First-principles data

Ga3PSb2 in P3m1
functional: LDA
remark: without LO-TO splitting
top zone-centre optical mode: 350 1/cm

ordered Cd0.75Hg0.25SnS in Cm, +2% uniaxial strain along [001], other dimensions held
functional: PBEsol
remark: without LO-TO splitting
top zone-centre optical mode: 243 1/cm

CrB-type calcium monosilicide, -2% uniaxial strain along [100]
functional: r2SCAN
remark: without LO-TO splitting
top zone-centre optical mode: 377 1/cm
measured: CaSi (Cmcm): highest zone-centre phonon 355.9 cm⁻¹ (film, micro-Raman at room temperature)

chalcopyrite silver gallium diselenide in I-42d, +2.4% uniaxial strain along [110]
functional: r2SCAN
remark: without LO-TO splitting
top zone-centre optical mode: 242 1/cm
measured: unstrained AgGaSe2 (I-42d): highest zone-centre phonon 252.1 cm⁻¹ (polarised infrared spectroscopy)

ordered CuLuS0.5Te1.5 in C2
functional: MACE-MPA-0 (machine-learned potential)
remark: without LO-TO splitting
top zone-centre optical mode: 324 1/cm

3R-niobium(IV) selenide
functional: HSE06+D3(BJ)
remark: without LO-TO splitting
top zone-centre optical mode: 307 1/cm

Ga5AlAs4Sb2 in Pmm2
functional: r2SCAN
remark: without LO-TO splitting
top zone-centre optical mode: 349 1/cm

In2GaPSb2 in P3m1
functional: r2SCAN
remark: without LO-TO splitting
top zone-centre optical mode: 304 1/cm

Ru2PtAl3 in Cmmm
functional: HSE06
remark: without LO-TO splitting
top zone-centre optical mode: 355 1/cm

Hf3S5Se in R3
functional: r2SCAN+D3(BJ)
remark: without LO-TO splitting
top zone-centre optical mode: 327 1/cm

AgAuSn in F-43m
functional: HSE06
remark: without LO-TO splitting
top zone-centre optical mode: 133 1/cm

HfTiZn in P4/nmm
functional: PBEsol
remark: without LO-TO splitting
top zone-centre optical mode: 279 1/cm

VCrB2 in Amm2, at 10 GPa
functional: HSE12s
remark: without LO-TO splitting
top zone-centre optical mode: 841 1/cm

ordered Mg0.5Zn0.5Sr in P4/mmm
functional: PBEsol
remark: without LO-TO splitting
top zone-centre optical mode: 167 1/cm

CoNiZnSn in F-43m
functional: HSE06
remark: doubtful; without LO-TO splitting
top zone-centre optical mode: 203 1/cm

K2H2Te in C2/c
functional: PBEsol+SOC
remark: without LO-TO splitting
top zone-centre optical mode: 4024 1/cm